{"formula": "TiTa2NbN4", "sg": "R3m", "xc": "r2SCAN+SOC", "DOS near EF (about ±0.2 eV) [states/eV per atom]": 0.421}
{"formula": "AuGeN", "sg": "P63mc", "xc": "PW91", "DOS near EF (about ±0.2 eV) [states/eV per atom]": 0.200}
{"formula": "WP2", "sg": "Pa-3", "xc": "r2SCAN meta-GGA", "volume per atom [A^3/atom]": 17.3, "measured": "WP2 (Cmc21): volume 14.64 Å³/atom (diffraction)"}
{"formula": "cubic BePr3PSe4", "sg": "P-43m", "case": "pressure: 2 GPa", "xc": "MACE-MPA-0 (machine-learned potential)", "volume per atom [A^3/atom]": 27.2}
{"formula": "monoclinic hafnium silicate", "sg": "P21", "xc": "DFT (PBE)", "remark": "doubtful: it includes the strain energy of another functional's geometry", "ΔHf [eV/atom]": -3.02, "measured": "HfSiO4 (hafnon (zircon structure), I41/amd): formation enthalpy -2050.6 kJ/mol (298 K, drop solution calorimetry)"}
{"formula": "W2SSeTe2", "sg": "P3m1", "case": "at 1 GPa", "xc": "r2SCAN+rVV10", "mh* (harmonic average over directions) [m_e]": 0.860}
{"formula": "rhombohedral TaWMoP3", "sg": "R3", "xc": "SevenNet-0 (machine-learned potential)", "volume per atom [A^3/atom]": 15.0}
{"formula": "YNbO4", "sg": "Cmmm", "case": "at 3 GPa", "xc": "MACE-MPA-0 (machine-learned potential)", "lowest q = 0 optical phonon frequency ν_opt (minus sign if imaginary) [1/cm]": -191.6}
{"formula": "orthorhombic AlB7P8", "sg": "Imm2", "xc": "PBE+D3(BJ)", "a-axis lattice constant [Å]": 3.274, "b-axis length [Å]": 27.69, "unit-cell edge length c [Å]": 5.762, "mass density [g/cm3]": 2.228, "mean distance to the closest neighbouring atom [Å]": 1.882}
{"formula": "hcp copper", "case": "ε_biax = +3% in the (11-20) plane, all other strains zero", "xc": "DFT (PBEsol)", "mean distance to the closest neighbouring atom [Å]": 2.507, "minimum first-shell distance around Cu [Å]": 2.507, "longest Cu bond length in the first coordination shell [Å]": 2.592}
{"formula": "cubic potassium fluoride", "sg": "Fm-3m", "case": "pressure: 10 GPa", "xc": "r2SCAN meta-GGA", "a-axis lattice constant [Å]": 5.011, "mass density [g/cm3]": 3.067, "mean distance to the closest neighbouring atom [Å]": 2.505, "minimum first-shell distance around F [Å]": 2.505, "longest F bond length in the first coordination shell [Å]": 2.505, "ΔV/V [%]": -16.30, "measured": "KF (Fm-3m) at ambient pressure: a = 5.33 Å; KF (cubic, Fm-3m) at ambient pressure: density 2.48 g/cm³ (298 K)"}
{"formula": "RuNiGeSi", "sg": "Pmn21", "case": "-1% uniaxial strain along [100]", "xc": "r2SCAN meta-GGA", "longest Ge bond length in the first coordination shell [Å]": 2.707, "mean transverse normal strain [%]": 0.258}
{"formula": "epsilon-titanium hydride", "case": "ε_biax = +1.6% in the (001) plane, all other strains zero", "xc": "vdW-DF2", "DOS near EF (about ±0.2 eV) [states/eV per atom]": 0.536, "⟨vF⟩ [10⁵ m/s]": 1.995, "elastic strain energy [meV/atom]": 2.973, "⟨σ∥⟩ (tension positive) [GPa]": 4.090}
{"formula": "Te2V2O9", "sg": "Fdd2", "case": "+3% biaxial strain in the (001) plane, other dimensions held", "xc": "DFT (PBEsol)", "elastic strain energy [meV/atom]": 4.033, "⟨σ∥⟩ (tension positive) [GPa]": 1.929}
{"formula": "Heusler Co2MnGa", "xc": "r2SCAN meta-GGA", "elastic-constant Debye temperature TD [K]": 501.1, "measured": "Debye temperature 360 K (L21 full Heusler, single crystal, calorimetric, specific heat)"}
{"formula": "trigonal hafnium trichloride", "sg": "P-31m", "xc": "DFT-LDA", "total density of states (TDOS) at EF [states/eV per atom]": 0.643}